{"compound": "cubic aluminum nitride", "space_group": "No. 216", "method": "SevenNet-l3i5+D3(BJ) (machine-learned potential)", "volume [Å3/atom]": 10.4, "lab value": "AlN (P63mc): volume 10.43 Å³/atom (diffraction)"}
{"compound": "La2LuScO6", "space_group": "No. 146", "method": "GGA-PBEsol", "volume [Å3/atom]": 15.9}
{"compound": "Mg2CdZnS4", "space_group": "No. 6", "method": "GGA-PBEsol", "volume [Å3/atom]": 22.2}
{"compound": "bismuth sulfoiodide", "space_group": "No. 62", "method": "GGA-PBEsol", "remark": "doubtful: it relaxed to a cell whose proportions differ from the given one's by over 8%", "volume [Å3/atom]": 30.0, "lab value": "volume 29.62 Å³/atom (diffraction)"}